Simulation summary

With r²SCAN+U, we obtain for rhombohedral Fe1 Hf1 O6 Sr2 [R-3, #148] an E_form of -2.9 eV atom⁻¹.

With PBE, we obtain for tetragonal Bi2 Ca1 K2 Sr1 [P-4m2, #115] a ρ_calc of 3.91 g/cc, a ΔE vs. competing phases of 8 meV/atom and a crystal binding energy relative to isolated atoms of 2.40 eV atom⁻¹.

Calculations on CsCl-type CoBe (without spin polarization) with r2SCAN yield a modulus of rigidity of 131 GPa and an elastic modulus of 326 GPa.

With DD-r²SCANH with spin-orbit coupling, we obtain for tetragonal KBrF4 (potassium tetrafluorobromate) [I4/mcm, #140] a computed E_g of 7.9 eV.

With r²SCAN linear response, we obtain for orthorhombic Fe2 Mn1 S5 Tl2 [Imm2, #44] a magnon bandwidth from linear-response theory of 177 meV and a Curie-Weiss temperature from linear response of -1337 K.

With r2SCAN, we obtain for monoclinic Hf1 O4 Sn1 [P2/c, #13] a total magnetic moment per atom of 0.0 Bohr magnetons per atom.

Calculations on Ba2MnTiO6 [R-3m] with r²SCAN+U yield a current spin polarization along the optimal direction of 0.0 %, a maximal altermagnetic spin-splitting energy of 0.00 eV and an average altermagnetic spin splitting of 0.000 eV.

With PBE, we obtain for orthorhombic Cr2F5 (chromium(II,III) fluoride) [Cmmm, #65] a largest site-resolved magnetic moment of 2.64 Bohr magnetons, a saturation magnetization of 0.00 T and an energetic preference for ferromagnetism over the lowest-lying alternative ordering of -144 meV per magnetic atom. Measurements on Cr2F5 (C2/c) find an ordered moment of 2.66 μB (for Cr, 2 K, neutron powder diffraction).

With PBE, we obtain for tetragonal NaAlH4 (sodium alanate) [I-4, #82] an E_form of -0.1 eV atom⁻¹. As measured, NaAlH4 (I41/a) has a formation enthalpy of -113 kJ/mol.

Calculations on monoclinic Co2 Cr1 O8 V1 [Cm, #8] (element: Li) with r²SCAN+U yield a mean binding energy of lithium atoms occupying interstitial voids of 4.10 eV atom⁻¹, an average open-circuit voltage (OCV) for Li insertion of 4.10 V, a volume expansion upon Li insertion of 8.6 %, a lithium atoms accommodated per host formula unit of 1 and an energy of the Li-filled structure relative to competing phases of 23 meV/atom.

Calculations on tetragonal Ba1 N1 O3 Re1 [P41, #76] with HSE06 yield a computed E_g of 4.7 eV.

Calculations on Li2HfS3 [P21/m] with rev-vdW-DF2 yield a ρ_calc of 4.54 g/cc and a ΔE vs. competing phases of 22 meV/atom.

Calculations on orthorhombic C1 Eu2 O5 [Cmcm, #63] with the free ion's multiplets yield a free-ion μ_eff of the f ion at 300 K of 3.1 Bohr magnetons.

Calculations on triclinic Bi4 O5 Se1 [P-1, #2] with PBEsol yield an E_form of -1.1 eV atom⁻¹.

Calculations on orthorhombic LiBH4 (lithium borohydride) [Cmc21, #36] with r2SCAN yield a computed E_g^dir of 7.38 eV.

With PBEsol+DMFT on the frontier bands at 600 K, paramagnetic, we obtain for tetragonal Ag1 F6 K2 [I4/mmm, #139] (kelvin: 600) a paramagnetic gap from DMFT on the frontier bands of 5.2 eV, a long-lived local moment along one axis from paramagnetic DMFT on the frontier bands of 1 Bohr magnetons and an instantaneous local magnetic moment along one axis from DMFT on the frontier bands of 1 Bohr magnetons.

With r2SCAN, we obtain for tetragonal Pt1 Sn1 Y1 [P4/nmm, #129] a total magnetic moment per atom of 0.0 Bohr magnetons per atom.

Calculations on tetragonal Al1 Cu1 F6 Na1 [P4mm, #99] with r2SCAN yield a largest site-resolved magnetic moment of 0.73 Bohr magnetons, a saturation magnetization of 0.00 T and an energetic preference for ferromagnetism over the lowest-lying alternative ordering of -48 meV per magnetic atom.

Calculations on rhombohedral CaCl2 (calcium chloride) [R-3m, #166] with HSE06 yield a computed E_g of 6.7 eV. Measurements on CaCl2 (Pnnm) find a band gap of 10.5 eV (single crystal, XPS and quantum yield).

Calculations on ScCoC2 [Cc] with r2SCAN yield an E_form of -0.3 eV atom⁻¹.

With HSE06, we obtain for Cd3Mn2S5 [I-4m2] a computed E_g of 2.5 eV.

Calculations on rhombohedral SnSe2 (tin diselenide) [R-3m, #166] with r²SCAN+rVV10 yield a total magnetic moment per atom of 0.0 Bohr magnetons per atom.

Calculations on ScNi4As2 [P42/mnm] with r2SCAN yield an E_form of -0.6 eV atom⁻¹.

Calculations on LiBaCl3 [R-3c] with DD-RSH-CAM with spin-orbit coupling yield a computed E_g of 7.9 eV.